{"formula": "Rb2PdC2", "sg": "No. 164", "xc": "PBE", "theoretical density [g/cm^3]": 3.66, "formation energy ΔE_cp relative to the most competing phases [meV atom⁻¹]": 43, "atomization energy per atom [eV per atom]": 4.17}
{"formula": "NbBr4", "sg": "C2/m", "xc": "HSE06", "theoretical band-gap energy [eV]": 1.79}
{"formula": "calcium hexafluorozirconate", "sg": "No. 31", "xc": "r2SCAN+rVV10", "formation energy [eV per atom]": -4.20}
{"formula": "CsTcH8", "sg": "P21", "xc": "r2SCAN", "theoretical band-gap energy [eV]": 3.94}
{"formula": "orthorhombic lanthanum chromium oxide", "xc": "a study of an altermagnet's splitting in HSE06 (with r2SCAN+U's k-mesh correction)", "remark": "from a coarse k-mesh", "mean AM spin splitting at the HSE06 level [eV]": 0.018}
{"formula": "Er5Ga3", "sg": "P63/mcm", "xc": "r2SCAN", "remark": "4f moments left out", "maximum local magnetic moment [μB]": 0.06, "volume magnetization μ_0M [T]": 0.05, "magnitude of the spin polarisation of the Fermi-level density of states [%]": 0.0}
{"formula": "Rb2NaAu3Bi2", "sg": "No. 160", "xc": "r2SCAN+rVV10", "incompressibility [GPa]": 24}
{"formula": "LiDyO2", "sg": "No. 62", "xc": "HSE06", "volume per atom [Å3/atom]": 12.3, "experiment": "LiDyO2 (P21/c): volume 13.18 Å³/atom (diffraction)"}
{"formula": "La8Ni2Sb5", "sg": "No. 1", "xc": "r2SCAN", "volume per atom [Å3/atom]": 30.7}
{"formula": "(HClO)(Cl2)·H2O", "sg": "No. 8", "xc": "rev-vdW-DF2", "theoretical density [g/cm^3]": 1.71}
{"formula": "zinc aluminum telluride", "sg": "No. 11", "xc": "r2SCAN+rVV10", "magnetic moment per atom [μB per atom]": 0.00}
{"formula": "Na11Pd2Au7", "sg": "No. 12", "xc": "r2SCAN", "volume per atom [Å3/atom]": 21.1}
{"formula": "NpNi4Cd", "sg": "F-43m", "xc": "r2SCAN", "theoretical density [g/cm^3]": 11.38, "formation energy ΔE_cp relative to the most competing phases [meV atom⁻¹]": -23, "atomization energy per atom [eV per atom]": 4.23, "electronic DOS g(E_F) [per eV per atom]": 0.44}
{"formula": "CaAl2Si2-type BaCd2As2", "xc": "HSE06", "theoretical minimum direct band gap [eV]": 0.92, "experiment": "band gap 0.73 eV (powder, photoluminescence)"}
{"formula": "bismuth arsenide", "sg": "No. 160", "xc": "vdW-DF-cx", "theoretical density [g/cm^3]": 8.61, "formation energy ΔE_cp relative to the most competing phases [meV atom⁻¹]": 10, "electronic DOS g(E_F) [per eV per atom]": 0.03}
{"formula": "rubidium perchlorate", "sg": "No. 52", "xc": "DD-r2SCANH with spin-orbit coupling", "theoretical band-gap energy [eV]": 10.84}
{"formula": "LiSbO2", "sg": "No. 15", "xc": "r2SCAN", "r2SCAN electronic dielectric constant": 3.94}
{"formula": "BiInSe3", "sg": "No. 160", "xc": "vdW-DF3-opt2", "volume per atom [Å3/atom]": 27.0}
{"formula": "Sr2ReO5", "sg": "No. 12", "xc": "r2SCAN", "remark": "the crystal is unstable", "O2 release energy [eV per molecule]": 5.17}
{"formula": "Bi2RhS4Br", "sg": "C2/m", "xc": "r2SCAN+D3", "magnetic moment per atom [μB per atom]": 0.00}
{"formula": "nickel metaborate", "sg": "No. 15", "xc": "HSE06", "redshift of the HSE06 gap E_g upon FM alignment of the moments [eV]": 0.30, "HSE06 band gap E_g for ferromagnetic ordering [eV]": 5.04}
{"formula": "NaNb3Se6", "sg": "P-62m", "xc": "r2SCAN+rVV10", "volume per atom [Å3/atom]": 24.0}
{"formula": "TlLu(CO3)2", "sg": "No. 150", "xc": "PBE0", "formation energy [eV per atom]": -1.96}
{"formula": "Na2PbI4", "sg": "I4/mmm", "xc": "r2SCAN+rVV10", "formation energy [eV per atom]": -1.13}